Simulation summary

Crystal & Symmetry & System & Method & Remark & Result & experiment \\
\hline
monoclinic Cd$_4$SSe$_3$ & Pm & - & PBE0@PBE & - & calculated direct band gap 2.264 eV & - \\
hexagonal Cu$_2$NiSn & P-6m2 & - & r2SCAN meta-GGA & - & calculated VBM–CBM gap 0.00 eV & - \\
rhombohedral Ag$_3$AuCu$_2$Sn$_2$ & R3m & - & DFT (PBE) & doubtful: it includes the strain energy of another functional's geometry & formation energy per atom 0.08 eV/atom & - \\
LT-GePtTi & - & (111) in-plane biaxial strain of -1% & DFT (PBE) & - & calculated VBM–CBM gap 0.88 eV & - \\
orthorhombic AlCuIr & Pmmm & - & DFT (PBE) & - & volume 16.6 Å^3/atom & - \\
hexagonal close-packed zirconium & - & - & DFT-LDA & - & density of states N(E) averaged over approximately E$_F$ ± 0.2 eV 1.038 states/eV per atom & - \\
rhombohedral Li$_2$NbO$_6$Ta & R3 & (11-20) in-plane biaxial strain of -0.75% & DFT (PBEsol) & - & hole effective mass (harmonic mean over directions) 2.173 m_e; strain-induced change in total energy 1.166 meV per atom; average in-plane stress (tensile positive) -2.119 GPa & - \\
TiZr2TaSi4 & Pmm2 & - & PET-OMAD-S (machine-learned potential) & - & formation energy per atom -0.53 eV/atom & - \\
trigonal C$_2$GePb$_3$ & P3m1 & under an applied pressure of 2 GPa & DFT-LDA & - & density of states N(E) averaged over approximately E$_F$ ± 0.4 eV 0.195 states/eV per atom & - \\
MoS$_4$Ta & - & freestanding sheet & r2SCAN+rVV10 & doubtful: it includes the strain energy of another functional's geometry & formation energy per atom -1.08 eV/atom & - \\
HfSe$_2$Te$_2$Zr & - & freestanding sheet, biaxially strained in plane by -1.5% & DFT (PBEsol) & doubtful & work function Φ 4.83 eV & - \\
rhombohedral Ge$_4$Si$_5$Sn & R3m & - & PET-OMAD-S (machine-learned potential) & without LO-TO splitting & highest optical phonon frequency at Γ 475 cm-1 & - \\
rhombohedral BiO$_6$Sc$_3$ & R32 & R3 configuration, 38% heteroatomic pairs & DFT (PBEsol) & - & formation energy per atom -3.01 eV/atom & - \\
hexagonal magnesia & P6$_3$mc & - & SevenNet-l3i5 (machine-learned potential) & - & volume 12.3 Å^3/atom & MgO (Fm-3m): volume 9.34 Å³/atom (296 K, diffraction) \\
tetragonal Ba$_2$MnReSb$_4$ & I-4m2 & +0.75% uniaxial strain parallel to [110] & DFT (PBE) & - & a-axis length 4.354 angstrom; lattice constant c 24.91 angstrom; density 7.056 g/cm³; avg. NN distance r$_{NN}$ 3.001 angstrom; smallest first-neighbour distance of rhenium 2.692 angstrom; maximum distance from Re to its first-shell neighbors 2.692 angstrom & - \\
KMgLaMoO6 & F-43m & - & DFT-LDA & doubtful: it includes the strain energy of another functional's geometry & formation energy per atom -2.85 eV/atom & - \\
D022 hafnium trialuminide & I4/mmm & - & DFT (PBE) & - & resistivity–mean free path product in the basal plane 15.03 10⁻¹⁶ Ω m²; (ρλ)_c 16.08 10⁻¹⁶ Ω m² & - \\
orthorhombic CdHgSeTe & Pmm2 & (010) in-plane biaxial strain of -3% & PET-MAD-S 1.6 (machine-learned potential) & - & volume 31.3 Å^3/atom & - \\
rhombohedral AsIn$_2$P & R3m & +2% uniaxial strain parallel to [11-20] & GFN1-xTB (tight binding) & - & strain-induced change in total energy 1.816 meV per atom; σ (uniaxial, tension positive) 1.073 GPa & - \\
fluorite-type LuH2 & Fm-3m & -1% biaxial strain in the (111) plane & DFT (PBEsol) & - & lowest zone-centre optic mode frequency (negative when imaginary) 1004 cm-1 & - \\
cubic AlO$_3$Ti & Pm-3m & under an applied pressure of 4 GPa & DFT (PBEsol) & - & volume 10.9 Å^3/atom & - \\
hexagonal AlInO$_3$ & P6$_3$/mmc & - & DFT (PBE) & - & electron effective mass m* 0.26 m_e & - \\
CdMnSeTe & R3m & spins alternating (10-11) planes & DFT (PBEsol) & - & maximum spin magnetic moment on a single atom 4.155 Bohr magnetons; energy relative to the FM-initialized state -102.1 meV per Mn atom & - \\
Ti2TaMoSi4 & Pmm2 & - & SevenNet-l3i5 (machine-learned potential) & - & formation energy per atom -0.47 eV/atom & - \\
monoclinic Hf$_2$N$_6$TaTi$_3$ & Cm & - & DFT (PBEsol) & - & calculated VBM–CBM gap 0.00 eV & - \\
α-quartz-type gallium orthoarsenate & - & -1.6% uniaxial strain parallel to [11-20] & DFT (PBEsol) & - & a-axis length 5.008 angstrom; lattice constant c 11.52 angstrom; density 4.202 g/cm³; avg. NN distance r$_{NN}$ 1.728 angstrom; smallest first-neighbour distance of gallium 1.834 angstrom; maximum distance from Ga to its first-shell neighbors 1.844 angstrom & unstrained GaAsO4 (P3121): a = 4.993, c = 11.366 Å (293 K, diffraction); unstrained GaAsO4 (hexagonal, P3121): density 4.2 g/cm³ \\
B1 magnesium selenide & - & +2.4% equibiaxial strain in (111), other strain components zero & DFT (PBEsol) & - & strain-induced change in total energy 10.74 meV per atom; average in-plane stress (tensile positive) 3.438 GPa & - \\
cubic caesium hexachloroplatinate & Fm-3m & +1.5% strain along [001], no Poisson relaxation & HSEsol & - & calculated VBM–CBM gap 3.43 eV & unstrained Cs2PtCl6 (Fm-3m): optical gap 2.16 eV (powder) \\
orthorhombic AlGa$_3$Sb$_4$ & Amm2 & -2% uniaxial strain parallel to [010] & DFT (PBE) & - & strain-induced change in total energy 2.698 meV per atom; σ (uniaxial, tension positive) -1.496 GPa & - \\
AgPAsI & Pmm2 & - & PET-OMAD-S (machine-learned potential) & doubtful: it relaxed to a cell whose proportions differ from the given one's by over 8% & Hill shear modulus 13.86 GPa; Young's modulus E in the Hill approximation 37.38 GPa; frequency of the highest optical mode at Γ in the computed cell 316.8 cm-1; Poisson's ratio (Hill) 0.349; polycrystalline longitudinal sound velocity 3.125 km/s; S-wave velocity of the polycrystalline material 1.506 km/s & - \\
SSeZr & - & freestanding sheet, biaxially strained in plane by +0.5% & DFT (PBEsol) & - & hole effective mass (harmonic mean over directions) 0.196 m_e; strain-induced change in total energy 0.477 meV per atom; mean in-plane 2D stress (positive = tensile) 0.430 N/m & - \\
BaSr2Ge3O9 & P4/mmm & - & MACE-MPA-0 (machine-learned potential) & - & Hill shear modulus 112.4 GPa; Young's modulus E in the Hill approximation 273.3 GPa; C11 265.9 GPa; C12 111.6 GPa; C13 107.5 GPa; C33 258.1 GPa & - \\